Calculated properties

- ordered Sn0.125Si0.875 [P3m1], uniaxially strained by +1.2% along [0001]: r²SCAN average DOS within approximately ±0.2 eV of the Fermi level 0.070 states/eV per atom, energy difference ΔE with respect to the unstrained lattice 1.921 meV/atom, tension-positive uniaxial stress 2.322 GPa
- ordered Ge0.5Sn0.5I2, 2D form, -1.5% in-plane biaxial strain: PBE+D3(BJ) electron affinity χ 3.81 eV
- Cu3InO2 [R-3m], (0001) in-plane biaxial strain of +3.6%, no out-of-plane cell relaxation: PW91 (remark: doubtful: so small a gap may close between the k-points) calculated energy band gap 0.06 eV
- AgLaO7Ta2 [I-4m2]: GGA-PBEsol average electron effective mass 0.50 m_0
- La2Sb [I4/mmm]: LDA (VWN) average DOS within approximately ±0.2 eV of the Fermi level 1.361 states/eV per atom
- ordered ZnSe0.2Te0.8 [I-4]: GGA-PBEsol heat of formation -0.45 eV per atom
- ordered Ge0.75Si0.25 [R3m]: GGA-PBEsol lowest zone-centre optic mode frequency (negative when imaginary) 64.99 cm^-1
- ZrSiO4 [C2/m]: r²SCAN heat of formation -3.20 eV per atom [expt.: ZrSiO4 (tetragonal, I41/amd): formation enthalpy = -486.4 kcal/mol (298 K)]
- BaO6Ru2Sr [Fm-3m]: GGA-PBEsol volume per atom 12.3 Å^3/atom
- Au2CuSn3 [C2/m], -1.2% biaxial strain in the (100) plane: GGA-PBEsol average DOS within approximately ±0.4 eV of the Fermi level 0.362 states/eV per atom, energy difference ΔE with respect to the unstrained lattice 2.893 meV/atom, direction-averaged in-plane stress σip (positive for tension) -1.739 GPa
- CuSe [F-43m]: PET-OMat-S (machine-learned potential) volume per atom 20.7 Å^3/atom [expt.: CuSe (P63/mmc): volume = 19.31 Å³/atom (diffraction)]
- AlGe2O6Ta [Fm-3m], pressure: 5 GPa: LDA average electron effective mass 0.27 m_0
- ordered In0.5Ga0.5S [P6_3mc]: PET-OMAD-S+D3(BJ) (machine-learned potential) bulk modulus B 41 GPa
- C [Fd-3m]: GGA-PBEsol calculated energy band gap 4.03 eV [expt.: band gap = 5.5 eV (diamond, bulk)]
- AlB3N4 [Imm2], pressure: 4 GPa: GFN1-xTB (tight binding) calculated energy band gap 1.15 eV
- HfO6Pb2Ti [Pmm2]: SevenNet-l3i5 (machine-learned potential) lowest zone-centre optic mode frequency (negative when imaginary) -71.66 cm^-1